DFT results

At the WC level, Ti6GaBSb (space group P-6) (+1% uniaxial strain along [0001]) shows a density of states within about 0.2 eV of the Fermi energy of 0.697 states/eV per atom.
At the r2SCAN+rVV10 level, Au2CuAl (space group I-4m2) shows an E_f of -0.3 eV atom⁻¹.
According to EAM (force field), CoNi2Cu2 (space group R3m) (remark: without LO-TO splitting) has an ω_max(Γ) of 300 cm^-1.
At the HSE06@PBE level, a sheet of In3Se2S (+0.5% biaxial strain in its plane) shows a computed band-gap energy of 2.2 eV.
According to PBE+U, Sr5Fe2IrO10 (space group I4/mmm) has an a-axis length of 5.383 Å and a unit-cell edge length c of 18.20 Å.
At the LDA level, Mn2HgS3 (space group Imm2) (AFM, alternating (001) planes) (remark: doubtful: it includes the strain energy of another functional's geometry) shows an E − EFM (FM-initialized reference) of -279.6 meV per Mn atom.
At the LDA level, MgZn4O5 (space group R3m) (-2.25% biaxial (0001) strain at constant perpendicular cell length) shows a computed band-gap energy of 1.0 eV. When Mg0.2Zn0.8O (wurtzite, P63mc) is measured, the band gap is 3.58 eV (film, 300 K, UV-Vis transmittance and reflectance).
According to GGA-PBE, BaSrHf2O6 (space group Fm-3m) has a computed band-gap energy of 3.7 eV.
According to HSE06@PBE, a sheet of Bi2Se3 has a computed lowest direct bandgap of 1.743 eV.
According to GGA-PBEsol, PdSb3 (space group Im-3) has a bulk modulus K of 80 GPa.
At the GGA-PBE level, BaSrHfSnO6 (space group Pmmm) (-0.8% uniaxial strain along [010]) shows a volume per atom of 14 Å3/atom.
At the GGA-PBE level, TaNb2W4Al (space group P4/mmm) ((110)-plane biaxial strain: +2.4%) shows a volume per atom of 17 Å3/atom.
According to MACE-MPA-0 (machine-learned potential), Hg2SeTe (space group P3m1) has a volume per atom of 34 Å3/atom.
According to SevenNet-0 (machine-learned potential), KLaRu2O6 (space group P4/mmm) (remark: without LO-TO splitting) has an ω_max(Γ) of 535 cm^-1.
According to PBE+D3(BJ), In3GaTe4 (space group P3m1) ((0001)-plane biaxial strain: -1%) has an E_strained − E_unstrained of 1.613 meV/atom and an average in-plane normal stress (+ tensile, − compressive) of -0.671 GPa.
At the MACE-MPA-0 (machine-learned potential) level, a 2D sheet of molybdenum dibromide dioxide (MoO2Br2) (in-plane strain: +1%, biaxial) shows an E_strained − E_unstrained of 2.014 meV/atom and an average in-plane stress σ2D (+ tensile, − compressive) of 1.004 N/m.
According to HSE06, B1 sodium iodide (at p = 1 GPa) has a computed band-gap energy of 4.9 eV. Measurements on NaI (Fm-3m) at ambient pressure find a band gap of 5.9 eV.
According to PET-OMat-S (machine-learned potential), zirconium dialuminide (ZrAl2) (space group Fd-3m) has a volume per atom of 18 Å3/atom.
According to GGA-PBEsol, In2NAs (space group P-4m2) (with the lattice vectors of In2NP) has an average nearest-neighbour interatomic distance of 2.282 Å and a ⟨d⟩ from the As site to its 4 NNs of 2.525 Å.
According to GGA-PBE, L10 MnPd (shear strain of +1.8% between the [100] and [001] directions) (remark: doubtful: the run may have ended in a false, metastable or unconverged electronic or spin state) has a density of states within about 0.4 eV of the Fermi energy of 0.477 states/eV per atom.
At the GGA-PBE level, InF3 (space group R-3c) (remark: without LO-TO splitting) shows an ω_max(Γ) of 569 cm^-1.
At the LDA level, Pd2Co3 (space group R-3m) (+1.6% biaxial strain in the (001) plane) shows a magnetic moment of 1.2 μ_B/atom.
At the LDA level, fcc rhodium (at p = 15 GPa) shows a density of states within about 0.2 eV of the Fermi energy of 1.220 states/eV per atom and an average Fermi velocity of 6.460 10⁵ m/s.
At the r2SCAN+rVV10 level, NbMoSe3Te (space group P3m1) shows a volume per atom of 23 Å3/atom.